Task: estimate the r2SCAN meta-GGA result for F₆MnTi (Fm3̄m, No. 225) (biaxial ε_∥ = -1%, (111) plane).
Answer: magnetization M 0.62 μB/atom

Task: estimate the r2SCAN meta-GGA result for SeSnZn (R3m, No. 160) (remark: doubtful: it relaxed to a cell whose proportions differ from the given one's by over 8%).
Answer: calculated band gap 0.65 eV

Q: What does EAM (force field) give for Ta3Ti2W3 (Immm) (+1.6% uniaxial strain along [001])?
A: The average volume per atom is 17.2 Å3/atom.

Task: estimate the r2SCAN meta-GGA result for NaLaTi2O6 (P4/mmm).
Answer: unit-cell parameter a 3.866 Å, cell parameter along the c axis 7.827 Å, theoretical density 5.019 g/cm³ and average nearest-neighbour interatomic distance 2.084 Å

Task: estimate the r2SCAN meta-GGA result for FeCo2Ni (I-4m2) (-1.6% biaxial strain in the (001) plane).
Answer: DOS near E_F (about ±0.2 eV) 0.717 states/eV per atom, Fermi velocity averaged over the Fermi surface 3.975 10⁵ m/s, spin polarization near the Fermi level -64.08 %, largest local magnetic moment (spin contribution) 2.933 μB, orbital part of the moment on the most strongly magnetic element 0.052 μB and strain energy 2.740 meV/atom

Q: What does DFT (PBEsol) give for Hg₃PbSeTe₃ (Pmm2, No. 25) (remark: doubtful: two programs disagree under PBEsol)?
A: The hole effective mass (harmonic mean over directions) is 1.909 mₑ.

Q: What does DFT (PBEsol) give for Fe₂O₁₂Se₃ (P2₁/c, No. 14) (remark: not the ground state)?
A: The average volume per atom is 13.6 Å3/atom.

Task: estimate the r2SCAN meta-GGA result for NNbO₂Sr (Ima2, No. 46).
Answer: unit-cell parameter a 8.001 Å, b 5.770 Å, cell parameter along the c axis 5.829 Å, theoretical density 5.591 g/cm³, average nearest-neighbour interatomic distance 2.049 Å and d_min(Nb–any atom) 1.845 Å

Task: estimate the r2SCAN meta-GGA result for Ag₄Ru₅ (I4/mmm, No. 139).
Answer: DOS near E_F (about ±0.2 eV) 0.845 states/eV per atom

Task: estimate the SevenNet-0 (machine-learned potential) result for Ca₄Hf₃O₁₂Ru (P4/mmm, No. 123).
Answer: average volume per atom 13.4 Å3/atom

Q: What does DFT (PBEsol) give for Mo₂S₃ (P2₁/m, No. 11) (biaxial ε_∥ = +0.75%, (001) plane)?
A: The average volume per atom is 16.1 Å3/atom.
In experiments on unstrained Mo2S3 (P21/m), the volume is 16.48 Å³/atom (diffraction).

Q: What does r2SCAN+rVV10 give for MgO₆Si₂Sn (R3̄, No. 148) (R3-type order, 75% pairs of dissimilar atoms) (remark: doubtful)?
A: The hole effective mass (harmonic mean over directions) is 0.969 mₑ.